Calculations on Au2PSe4 in I-42m, #121 with PBEsol+D3(BJ) yield a theoretical energy gap of 0.00 eV. With PET-OMat-S (machine-learned potential), we obtain for HfTaW2Si2 in Fmm2, #42 (remark: without LO-TO splitting) a highest optical phonon frequency at Γ of 443 cm-1. With GGA-PBEsol, we obtain for Pd3CuNi2In6 in R-3 (on the lattice of Pd3CuAu2In6) a min. optical phonon freq. at Γ (imag. as negative) of 53.69 cm-1. Calculations on AcLuO3 in Cm, #8 with HSE (remark: doubtful: the cell's symmetry or starting geometry may have kept it from a lower structure) yield a mixing enthalpy with respect to P-3m1 Ac2O3 and P-3m1 Lu2O3 of 92.20 meV atom⁻¹. With PET-OMat-S (machine-learned potential), we obtain for MgSmZn in P-62m, #189 (remark: without LO-TO splitting) a highest optical phonon frequency at Γ of 235 cm-1. With HSEsol, we obtain for Rb2NaInCl6 in Fm-3m, #225 an E_onset (α = 10 μm⁻¹) of 5.656 eV, a reflectivity at 589 nm of 6.494 %, an index of refraction at 589 nm of 1.684, a k (589 nm) of 0.000, an index of refraction at 193 nm of 1.765 and a k (193 nm) of 0.073. Calculations on CaLaMg4As4 in C2/m, #12 with r²SCAN yield an E_form of -1.12 eV atom⁻¹. Calculations on HfZrO4 (HZO) in Pmn2_1, #31 with HSE yield a theoretical minimum direct band gap of 4.657 eV. Calculations on LaLiOSe in P4/nmm, #129 with DFT-LDA yield an orientationally averaged effective hole mass (harmonic average) of 0.601 m₀. With PET-OMat-S (machine-learned potential), we obtain for In4Ga3AlSb8 in P-4m2, #115 (remark: without LO-TO splitting) a highest optical phonon frequency at Γ of 301 cm-1. Calculations on Sc2NbGaC in P4/mmm, #123 with PET-OMat-S (machine-learned potential) yield a min. optical phonon freq. at Γ (imag. as negative) of 114.1 cm-1. Calculations on Cd5Hg2S6Se in Imm2 (-1% uniaxial strain along [100]) with PET-OMat-S (machine-learned potential) (remark: without LO-TO splitting) yield a highest optical phonon frequency at Γ of 272 cm-1. Calculations on SrO2 (strontium peroxide) in Cmcm, #63 (+2% biaxial (001) strain at constant perpendicular cell length) with DD-RSH-CAM yield a theoretical energy gap of 7.14 eV. Calculations on Cu2InGaTe4 in I-4 (+2.25% biaxial strain in the (110) plane, other dimensions held) with GGA-PBEsol (remark: without LO-TO splitting) yield a highest optical phonon frequency at Γ of 183 cm-1. Calculations on Ca4AgZn in P4/mmm, #123 with GGA-PBEsol yield a bulk resistivity at room temperature of 18.6 μΩ cm. With HSE06+D3(BJ), we obtain for Au2BrI in P-42_1m, #113 (under uniaxial strain of +0.5% in the [110] direction) (remark: doubtful: it relaxed to a cell whose proportions differ from the given one's by over 8%) an atomic volume of 29.0 Å³/atom. With PET-OMat-S (machine-learned potential), we obtain for CeAu2Mg in Fm-3m, #225 an atomic volume of 22.0 Å³/atom. Calculations on Ti2PtPdCu2Al2 in P-4m2, #115 with GGA-PBEsol yield an elastic stiffness coefficient c33 of 187.4 GPa, an elastic stiffness coefficient c44 of 97.19 GPa, a Poisson's ratio (Hill) of 0.377, a longitudinal wave speed cL in a polycrystal of 5.206 km/s, a vt (polycrystal) of 2.314 km/s and a Debye temperature ΘD from the average sound velocity of 322.0 K. Calculations on Sn4Ge2Si3C3 in P1, #1 with optB86b-vdW (remark: doubtful: it includes the strain energy of another functional's geometry) yield a mixing enthalpy with respect to R3m Ge2SiC and R3m Sn2SiC of 14.12 meV atom⁻¹. With r²SCAN-L, we obtain for Al2TaNbSe8 in Immm a density of states within about 0.4 eV of the Fermi energy of 0.235 states/eV per atom. With GGA-PBEsol, we obtain for Pb4SnS4Se in R-3m, #166 (+2% biaxial (0001) strain at constant perpendicular cell length) (remark: without LO-TO splitting) a highest optical phonon frequency at Γ of 217 cm-1. With HSE12s, we obtain for HgBe4SSe4 in R3m, #160 a min. optical phonon freq. at Γ (imag. as negative) of 30.28 cm-1. Calculations on PdAg in Pm-3m with GGA-PBEsol yield a theoretical energy gap of 0.00 eV. With rVV10, we obtain for VS2 (vanadium disulfide) in P6_3mc, #186 (remark: without LO-TO splitting) a highest optical phonon frequency at Γ of 413 cm-1. In the lab, VS2 (P-3m1) shows a highest zone-centre phonon of 390 cm⁻¹ (powder, 5 K, far-infrared absorption in a CsI pellet).